DFT results

BaSnZrTiO$_{6}$ in No. 216 was studied in LDA, where its hole effective mass m$_{h}$* harmonically averaged over directions equals 0.819 m₀.

Within PBEsol, yavapaiite-type BaGeP$_{2}$O$_{8}$ (-1% uniaxial strain parallel to [100]) (remark: doubtful) is found to have a hole effective mass m$_{h}$* harmonically averaged over directions of 2.117 m₀.

Within LDA, InGa$_{3}$N$_{4}$ in No. 8 (+1% biaxial strain in (100), no Poisson relaxation) is found to have a hole effective mass m$_{h}$* harmonically averaged over directions of 0.259 m₀.

Within PBE+D3(BJ), CdHg$_{2}$Zn$_{2}$S$_{5}$ in No. 44 (+1.5% biaxial strain in (010), no Poisson relaxation) is found to have a hole effective mass m$_{h}$* harmonically averaged over directions of 0.213 m₀.

Within mBJ, MgZn2S3 in P3m1 is found to have a hole effective mass m$_{h}$* harmonically averaged over directions of 0.795 m₀.

W$_{3}$MoSe$_{8}$ in No. 187 was studied in PBE+D3(BJ), where its hole effective mass m$_{h}$* harmonically averaged over directions equals 0.881 m₀.

Mo$_{2}$Se$_{3}$Te in No. 44 was studied in r2SCAN+D3(BJ), where its hole effective mass m$_{h}$* harmonically averaged over directions equals 1.094 m₀.

Within PBE, Cu$_{3}$TaAs$_{2}$I$_{2}$ in No. 9 is found to have a hole effective mass m$_{h}$* harmonically averaged over directions of 0.567 m₀.

BaCd$_{2}$P$_{2}$ in No. 164 (biaxial ε$_{∥}$ = +0.8%, (0001) plane) was studied in LDA, where its hole effective mass m$_{h}$* harmonically averaged over directions equals 0.150 m₀, its energy relative to the unstrained structure equals 1.168 meV per atom and its average in-plane stress (tensile positive) equals 1.045 GPa.

Within LDA, MgZn$_{3}$S$_{4}$ in No. 25 (biaxial ε$_{∥}$ = +3%, (001) plane) is found to have a hole effective mass m$_{h}$* harmonically averaged over directions of 0.434 m₀, an energy relative to the unstrained structure of 8.229 meV per atom and an average in-plane stress (tensile positive) of 2.156 GPa.

Within LAK, Pb$_{3}$Zr$_{2}$TiO$_{9}$ in No. 38 is found to have a hole effective mass m$_{h}$* harmonically averaged over directions of 0.617 m₀.

Within PBEsol, ScNiAs in No. 216 is found to have a hole effective mass m$_{h}$* harmonically averaged over directions of 0.307 m₀, a Hill shear modulus of 74.49 GPa, a Hill-averaged Young's modulus of 187.4 GPa, a c$_{11}$ of 222.0 GPa and a c$_{12}$ of 82.61 GPa.

Within PBE, GeSiO4 in Cmmm (+1.6% uniaxial strain along [100], other dimensions held) is found to have a hole effective mass m$_{h}$* harmonically averaged over directions of 1.302 m₀.

Within PBE, an ultrathin sheet of BiSbSeTe$_{2}$ (+1% equibiaxial in-plane strain) is found to have a hole effective mass m$_{h}$* harmonically averaged over directions of 0.571 m₀, an energy relative to the unstrained structure of 1.296 meV per atom and an average in-plane stress σ$_{2D}$ (+ tensile, − compressive) of 0.742 N/m.

Within PBEsol, Ti2N2O in Cmc21 (+1.5% uniaxial strain along [100], other dimensions held) (remark: doubtful) is found to have a hole effective mass m$_{h}$* harmonically averaged over directions of 1.930 m₀.

SnGe$_{3}$Si$_{2}$N$_{8}$ in No. 44 was studied in PBE (remark: doubtful), where its hole effective mass m$_{h}$* harmonically averaged over directions equals 0.948 m₀.

Within PBE, MgZn$_{7}$O$_{8}$ in No. 6 is found to have a hole effective mass m$_{h}$* harmonically averaged over directions of 0.554 m₀.

Within LDA, Y3In5N8 in Cmm2 (-1.2% biaxial strain in the (001) plane) (remark: doubtful) is found to have a hole effective mass m$_{h}$* harmonically averaged over directions of 0.509 m₀.

Within PBEsol, Zn$_{2}$SSe in No. 160 is found to have a hole effective mass m$_{h}$* harmonically averaged over directions of 0.305 m₀.

Within LDA, Sn$_{3}$GeSi$_{2}$N$_{8}$ in No. 44 (shear strain of +2.25% between the [001] and [010] directions) is found to have a hole effective mass m$_{h}$* harmonically averaged over directions of 0.894 m₀.

SnSiO$_{4}$ in No. 3 (+1% uniaxial strain parallel to [010]) was studied in mBJ, where its hole effective mass m$_{h}$* harmonically averaged over directions equals 8.617 m₀.

Within r²SCAN, In3GaAlP5 in Imm2 (+5.4% shear strain between [100] and [010]) is found to have a hole effective mass m$_{h}$* harmonically averaged over directions of 0.224 m₀, an energy relative to the unstrained structure of 5.906 meV per atom and a σ$_{shear}$ of 1.494 GPa.

Hf2ZrTiO8 in P2/m was studied in PBEsol, where its hole effective mass m$_{h}$* harmonically averaged over directions equals 1.989 m₀.

Within LDA, CdGa2S4 in Fd-3m is found to have a hole effective mass m$_{h}$* harmonically averaged over directions of 0.644 m₀. In experiments on CdGa2S4 (I-4), the hole mass is 0.59 m_e (single crystal, 10 K, analysis of measured exciton spectra).

Within WC, Zn$_{4}$Se$_{3}$Te in No. 156 is found to have a hole effective mass m$_{h}$* harmonically averaged over directions of 0.261 m₀.

lanthanum yttrium sulfide in No. 156 was studied in LDA, where its hole effective mass m$_{h}$* harmonically averaged over directions equals 0.405 m₀, its Hill shear modulus equals 20.40 GPa, its Hill-averaged Young's modulus equals 55.96 GPa, its c$_{11}$ equals 110.6 GPa and its c$_{12}$ equals 75.76 GPa.

Within PBEsol, Na4SeSO8 in F222 (-3.6% uniaxial strain along [100]) (remark: doubtful) is found to have a hole effective mass m$_{h}$* harmonically averaged over directions of 4.732 m₀.

MgZnSn$_{2}$O$_{6}$ in No. 6 (+1% uniaxial strain parallel to [010]) was studied in PBEsol (remark: doubtful), where its hole effective mass m$_{h}$* harmonically averaged over directions equals 0.710 m₀.

β-lithium arsenate was studied in SCAN, where its hole effective mass m$_{h}$* harmonically averaged over directions equals 2.896 m₀.

Within PBEsol, YLuH$_{6}$O$_{6}$ in No. 174 is found to have a hole effective mass m$_{h}$* harmonically averaged over directions of 0.995 m₀.

Within LDA, SbBN$_{2}$ in No. 164 (+4.5% uniaxial strain parallel to [0001]) is found to have a hole effective mass m$_{h}$* harmonically averaged over directions of 0.560 m₀.

Within mBJ, Sn$_{4}$GeSiO$_{8}$ in No. 156 (remark: doubtful) is found to have a hole effective mass m$_{h}$* harmonically averaged over directions of 1.151 m₀.